Simulation summary

r2SCAN+SOC run on AuCu3-type LaPb3, (001) plane strained biaxially by -2% finished: volume per atom = 29.8 Å^3/atom; vs measured: unstrained LaPb3 (Pm-3m): volume = 30.16 Å³/atom (diffraction)
PBE run on Pd2Si (P-62m), at 5 GPa finished: volume per atom = 14.1 Å^3/atom; vs measured: Pd2Si (P-62m) at ambient pressure: volume = 13.94 Å³/atom (diffraction)
PBE run on NiCu7 (Cmmm), at p = 4 GPa finished: volume per atom = 11.6 Å^3/atom
PBE run on ZrSiC2 (P6_3mc) finished: theoretical density = 4.410 g/cm³, average distance from each atom to its closest neighbor = 1.963 Å, a = 3.377 Å, lattice constant c = 10.93 Å, ⟨d_NN⟩ (Zr site, 4-fold coordination) = 2.150 Å
LDA run on PdTaVS6, two-dimensional (2D) nanosheet finished: average distance from each atom to its closest neighbor = 2.363 Å, thickness d from the bottommost to the topmost atom = 2.859 Å, a = 5.737 Å, ⟨d_NN⟩ (Pd site, 6-fold coordination) = 2.385 Å
PBEsol run on ordered ZrNCl0.5Br0.5, two-dimensional (2D) nanosheet finished: ΔE_f = -1.91 eV per atom
r²SCAN run on TaWMoN3 (R3), (0001) plane strained biaxially by +1.5% finished: a = 5.092 Å, lattice constant c = 8.511 Å, theoretical density = 13.11 g/cm³, average distance from each atom to its closest neighbor = 2.201 Å, shortest W–neighbor distance in the first coordination shell = 2.197 Å, d_max from W to its first coordination shell = 2.221 Å
HSE06@PBE run on chalcopyrite MgSnAs2 finished: calculated bandgap = 1.16 eV
PET-OMat-S (machine-learned potential) run on Ta6PtPd (P4/mmm) finished: volume per atom = 17.4 Å^3/atom
PBEsol run on YLuCl6, sheet finished: E_vac − E_VBM = 8.29 eV
LAK run on WPt (Cmmm), constrained to the WAg lattice finished: electronic density of states near the Fermi level (within about 0.2 eV) = 1.055 states/eV per atom, mean Fermi velocity ⟨v_F⟩ = 4.891 10⁵ m/s
PBE run on MgSiN2 (magnesium silicon nitride) (R3m), (0001) plane strained biaxially by +1.5% (remark: doubtful) finished: static dielectric constant ε_0 = 10.1; vs measured: unstrained MgSiN2 (Pna21): static permittivity = 10 (powder)
GW (G0W0 from PBE) run on InGaS2 (P-6m2), +4.5% biaxial strain in the (0001) plane finished: calculated bandgap = 0.92 eV
revPBE+D3(BJ) run on ordered GaAs0.25Sb0.75 (P-43m) finished: volume per atom = 27.0 Å^3/atom
r²SCAN run on Sc4O3S3 (P2/m) finished: ⟨d_NN⟩ (Sc site, 6-fold coordination) = 2.379 Å
r²SCAN run on RuCo2Si6 (P-3m1) finished: a = 3.771 Å, lattice constant c = 9.687 Å, theoretical density = 5.394 g/cm³, average distance from each atom to its closest neighbor = 2.286 Å